DFT results

Calculations on Li2CN2 in I4/mmm with DFT (PBE) yield a volume of 12.0 Å³ per atom. Experimentally, Li2CN2 (I4/mmm) has a volume of 11.78 Å³/atom (diffraction).